According to DFT (r2SCAN), intermetallic MnCo4Al2Ga [Pmmm] (remark: doubtful) has a mean density of states in a window of roughly ±0.2 eV centred on EF of 0.334 states/eV per atom, a spin polarization near the Fermi level of 46.15 % and a highest spin moment of any atom of 3.306 Bohr magnetons.

At the DFT (LDA) level, C3BrN [P2_1/m] (under 3 GPa) shows a calculated Eg^dir of 3.272 eV.

According to DFT (LDA), CoSc2CGe [C2/m] has a mean density of states in a window of roughly ±0.2 eV centred on EF of 0.590 states/eV per atom.

According to DFT (LDA), intermetallic RuAlCo [Pmm2] (remark: not the ground state) has a magnetic moment of 0.20 Bohr magnetons per atom.

According to rSCAN, magnesium tin nitride (MgSn3N4) [Pm-3m] has a cell volume per atom of 12.6 Å3/atom.

According to hybrid DFT (HSE06), bismuth chromium bromide (BiCrBr6) [C2] (remark: doubtful: it includes the strain energy of another functional's geometry) has an E_form of -0.98 eV atom⁻¹.

According to DD-RSH-CAM, CoLiC4O4 [P-43m] has a calculated electronic band gap of 7.51 eV.

At the DFT (PBEsol) level, copper platinum fluoride (CuPtF6) [P-1] shows a cell volume per atom of 12.3 Å3/atom. As measured, CuPtF6 (P-1) has a volume of 12.28 Å³/atom (diffraction).

According to rVV10, C9H3Br2NO2S [C2/c] has a lowest zone-center optical phonon frequency (negative if imaginary) of 28.20 1/cm.

At the DFT (PBEsol) level, uranium iron selenide (UFeSe3) [Cmcm] shows a cell volume per atom of 18.6 Å3/atom.

According to WC, lithium niobium telluride (LiNbTe2) [P6_3/mmc] has an effective mass of electrons of 0.48 mₑ.

At the DFT (PBEsol) level, AuCoS2 [R-3m] shows a C33 of 371.1 GPa, a C44 of 26.01 GPa, a Poisson's ratio (Voigt–Reuss–Hill average) of 0.339, an aggregate compressional wave velocity VP of 4.788 km/s, a speed of sound (shear waves, polycrystal) of 2.366 km/s and a Debye temperature from elastic constants of 312.1 K.

At the DFT (r2SCAN) level, NbPt3 [P21/m] (at 15 GPa) shows a cell volume per atom of 14.9 Å3/atom. Experiment gives NbPt3 (P21/m) at ambient pressure a volume of 15.35 Å³/atom (diffraction).

According to DFT (r2SCAN), Pb4CdS5 [Immm] has an effective mass of electrons of 0.23 mₑ.

According to DFT (PBEsol), zinc tantalum oxide (Zn2Ta3O8) [C2/m] has an E_form of -2.20 eV atom⁻¹.

According to DFT (r2SCAN), tantalum pentoxide [C2/m] (under uniaxial strain of -1.2% in the [100] direction) has a largest Ta–ligand distance in the first coordination shell of 2.095 Å and an average lateral strain of -0.064 %.

At the TASK level, VRb3SeTe3 [R3m] (at the lattice parameters of Rb3NbSeTe3) shows an effective mass of electrons of 1.72 mₑ.

At the DFT (PBEsol) level, intermetallic NiPdCu4Zn6 [I4/mmm] shows a cell volume per atom of 12.4 Å3/atom.

According to r2SCAN+rVV10, platinum nickel fluoride (PtNiF2) [R-3m] (+2.4% equibiaxial strain in (0001)) has a magnetic moment of 0.50 Bohr magnetons per atom.

According to PBEsol+SOC, UPtGa [P-62m] has a mean density of states in a window of roughly ±0.2 eV centred on EF of 1.597 states/eV per atom, a highest spin moment of any atom of 1.583 Bohr magnetons and a largest single-atom μ_orb (magnitude) of 1.943 Bohr magnetons.

At the DFT (r2SCAN) level, intermetallic Os4Al [I4/m] shows a cell volume per atom of 14.0 Å3/atom.

At the PET-OMat-S+D3(BJ) (machine-learned potential) level, V2Ag3LiK2O8 [P-4] (-2% equibiaxial strain in (001)) shows a strain energy Es of 1.537 meV per atom and an average in-plane normal stress (+ tensile, − compressive) of -0.724 GPa.

At the DFT (LDA) level, C3H20Cl2N2O5Pt [P-1] (under 2 GPa) shows a calculated electronic band gap of 1.96 eV.

At the SG4 level, intermetallic NbRu2RhAl2 [P4mm] shows a mean density of states in a window of roughly ±0.2 eV centred on EF of 0.496 states/eV per atom.